DFT results

The In<sub>Si</sub> defect in GeN<sub>6</sub>Si<sub>2</sub>Zn<sub>3</sub> [P31m, trigonal] (on 1 of 6 sublattice sites) was studied in r2SCAN, where its cell parameter a equals 5.401 Å, its c-axis lattice parameter equals 5.277 Å, its average distance from the impurity site to the 4 nearest atoms equals 2.143 Å and its ΔV/V (per-atom volumes) equals 2.695 %. Within PBEsol, ZrGe2 [Cmcm] is found to have a cell parameter a of 3.791 Å, a cell parameter along the b axis of 14.90 Å, a c-axis lattice parameter of 3.768 Å, a mass density of 7.380 g/cm3, an average distance from each atom to its closest neighbor of 2.673 Å and a minimum interatomic distance of 2.590 Å. When ZrGe2 (Cmcm) is measured, a = 3.789, b = 14.975, c = 3.761 Å (cell quoted from the structure determination in Acta Cryst. 10, on the paper's own axes).